vdW-DF3-opt2 gives orthorhombic CsYZnSe₃ (#63) a formation enthalpy of -1.5 eV atom⁻¹.
BEEF-vdW predicts that tetragonal YbPO₄ (#141) has a lattice parameter a of 6.974 Å and a unit cell dimension c of 6.092 Å. As measured, it has a = 6.808, c = 5.964 Å (xenotime, single crystal, single-crystal X-ray diffraction).
G₀W₀@PBE gives trigonal CsTa₃O₆(SeO₃)₂ (#164) (on the r2SCAN structure) a theoretical minimum direct energy gap of 4.53 eV.
r²SCANh gives triclinic K₂Mo₂O₇ (#2) (remark: of the electrons alone, at long wavelengths) a real part of the refractive index of 1.74 and a birefringence Δn of 0.199.
HSEsol predicts that orthorhombic BaI₂ has a volume of 41 A^3/atom. Experimentally, it has a volume of 42.18 Å³/atom (diffraction).
PET-OMATPES (a learned potential that was trained on r²SCAN), at its own relaxed structure and not DFT's predicts that orthorhombic KCN (#59) has a volume of 23 A^3/atom.
vdW-DF-cx gives orthorhombic CePt (#63) a lattice parameter a of 3.796 Å, a b lattice parameter of 10.942 Å and a unit cell dimension c of 4.373 Å. In the lab, it shows a = 3.884, b = 10.845, c = 4.516 Å (diffraction, on the paper's own axes).
PBE+D3 gives Ni₂SiO₄ spinel (remark: D3 may have made this false) a lattice parameter a of 8.077 Å. Experimentally, it has a = 8.044 Å (single crystal, 296 K, single-crystal X-ray diffraction at 23 C).